DFT results

Within r²SCAN, AlMn$_8$CrTa$_2$ [Cm] is found to have a largest local spin moment inside an integration sphere of 3.13 μB. SmBO$_3$ (samarium borate) [P-1] was studied in r²SCAN, where its m$_e$* (10° from [001]) equals 2.0 m_0, its effective mass of electrons at an angle of 32° to the crystallographic b axis equals 2.8 m_0 and its electron mass in a direction 32° away from the perpendicular to the b–c plane equals 4.4 m_0. H$_2$Cl$_4$ [Cm] was studied in r2SCAN+rVV10, where its energy spacing of the two uppermost valence bands equals 0.18 eV. Within r²SCAN, NbSrO$_3$ [Imma] is found to have a hyperbolic bandwidth of 0.00 eV and an interband ε$_2$ averaged over 800–2500 nm of 0.29. Within r2SCAN+rVV10, C$_2$O$_2$Cl$_4$ [P2$_1$/c] is found to have a cell volume per atom of 19.8 Å³ per atom. In the lab, C2O2Cl4 (P21/c) shows a volume of 20.43 Å³/atom (diffraction). IrNbP [P-62m] was studied in r²SCAN, where its DOS at E$_F$ with SOC equals 0.59 per eV per atom and its SOC-corrected cohesive energy equals 6.19 eV atom⁻¹. Within r²SCAN, VLiN$_2$ [I-42d] is found to have a m$_e$* of 0.67 m_0. Within r2SCAN+rVV10, In$_2$Ca$_3$Sb$_4$ [Pnnm] is found to have a calculated minimum direct band gap of 0.26 eV and a calculated electronic band gap E$_g$ with SOC included of 0.08 eV. Ga$_2$Ca$_5$ [Ibam] was studied in r²SCAN, where its cell volume per atom equals 30.1 Å³ per atom. Within r²SCAN, Mg2Pt3Al2 [R-3m] is found to have a real part ε$_1$ of the complex permittivity for 633 nm light of -5.2 and an imaginary part of the dielectric function at 633 nm of 25. Within r2SCAN+rVV10, SrCuTe2Se4 [I-42m] is found to have a Bader partial charge averaged over Sr sites of 1.56 e, a Bader partial charge averaged over Cu sites of 0.43 e, a Bader partial charge averaged over Te sites of 0.38 e and a Bader partial charge averaged over Se sites of -0.69 e. Within r²SCAN, Ba2YZn6 [P6/mmm] is found to have a Bader partial charge averaged over Ba sites of 1.13 e, a Bader partial charge averaged over Y sites of 1.62 e and a Bader partial charge averaged over Zn sites of -0.65 e. Within r2SCAN+U, Pd$_3$MnO$_6$ [Cmmm] is found to have a shear modulus μ of 68.2 GPa, a Young modulus of 184 GPa, a transverse contraction ratio of 0.35, a mass density of 6.99 g/cc, a K of 197 GPa and a universal anisotropy index (5G_V/G$_R$ + K$_V$/K$_R$ − 6) of 1.2. Within r²SCAN, LuAgC$_2$O$_6$ [C2/c] is found to have a shortest C–O bond length of 1.25 angstrom, a shortest Lu–O bond length of 2.19 angstrom and a shortest Ag–O bond length of 2.23 angstrom. Ca3Ga4Ge2 [C2/m] was studied in r²SCAN, where its enthalpy of formation equals -0.61 eV atom⁻¹. Within r²SCAN, V$_3$CP [Cmcm] is found to have an elastic modulus c$_{11}$ of 384 GPa, an elastic modulus c$_{12}$ of 158 GPa, an elastic modulus c$_{13}$ of 179 GPa, an elastic modulus c$_{22}$ of 302 GPa, an elastic modulus c$_{23}$ of 184 GPa and an elastic modulus c$_{33}$ of 450 GPa.